Calculated properties

Bi$_3$SbS$_4$Br$_4$ [P1, triclinic] (+2.4% biaxial strain in the (100) plane, other dimensions held) was studied in rVV10, where its calculated bandgap equals 1.12 eV.

CsFeF$_6$ [R$\bar{3}$m, rhombohedral] (on the lattice of CsOsF6) was studied in r2SCAN meta-GGA, where its largest local magnetic moment (spin contribution) equals 2.415 μB.

Ti$_4$GaSn [P$\bar{6}$m2, hexagonal] was studied in HSE06 hybrid DFT, where its bulk modulus B$_0$ equals 131 GPa.

trigonal Pt3 S1 Se4 Te1 [P3m1] (+1% (0001) biaxial strain) was studied in DFT-LDA, where its DOS within ~0.2 eV of E$_F$ equals 0.307 states/eV per atom.

Within DFT (PBEsol), VO$_2$ [Fm$\bar{3}$m, cubic] (on the lattice of CrO2) is found to have a net magnetization of 0.33 μB/atom.

Within DFT (PBEsol), CaTiNi2 [P4/mmm] is found to have a Debye temperature from elastic wave velocities of 364.2 K.

Within PBEsol+D3, ZnIn$_3$AsTe$_4$ [P1, triclinic] is found to have a heat of formation of -0.28 eV per atom.

Within DFT-LDA, wurtzite InAs (-4.5% biaxial strain in the (0001) plane) is found to have a strain-induced change in total energy of 47.52 meV/atom and an average in-plane stress (σ$_{xx}$ + σ$_{yy}$)/2 (tensile > 0) of -6.494 GPa.

Within HSE06 hybrid DFT, Li$_2$HgGeTe$_4$ [I$\bar{4}$2m, tetragonal] is found to have a calculated minimum vertical band gap of 1.234 eV and a harmonic mean of the directional hole effective masses of 0.311 m_e.

As$_2$Se$_3$ [R$\bar{3}$m, rhombohedral] (+3.6% biaxial strain in the (0001) plane, other dimensions held) was studied in N12-SX, where its calculated bandgap equals 0.64 eV. In the lab, unstrained As2Se3 (P21/c) shows a band gap of 1.99 eV (single crystal, 10 K, electroabsorption).

LaTi2In3 [P4/mmm] (on the lattice of LaSc2In3) was studied in rMS-RPBEl, where its DOS within ~0.2 eV of E$_F$ equals 1.015 states/eV per atom, its near-E$_F$ spin polarization equals 21.28 % and its largest local magnetic moment (spin contribution) equals 1.009 μB.

AlGaTe$_3$ [Cc, monoclinic] (+1% biaxial strain in the (100) plane) was studied in DFT-LDA, where its V/N equals 30.3 Å³ per atom.

Within r2SCAN meta-GGA, Na$_2$GeMoN$_4$ [I$\bar{4}$, tetragonal] (-0.8% uniaxial strain along [001]) is found to have a static dielectric constant κ of 12.5.

NbAu$_2$ [I4/mmm, tetragonal] was studied in optB88-vdW, where its min. optical phonon freq. at Γ (imag. as negative) equals 125.1 1/cm.

Within DFT (PBEsol), hexagonal CdSe (+1.12% shear strain between [1-100] and [0001]) is found to have a strain-induced change in total energy of 0.142 meV/atom and a shear component of the stress tensor of 0.144 GPa.

Within HSE06 hybrid DFT, TiTaZnC [R3m] (remark: doubtful: it includes the strain energy of another functional's geometry) is found to have a heat of formation of -0.56 eV per atom.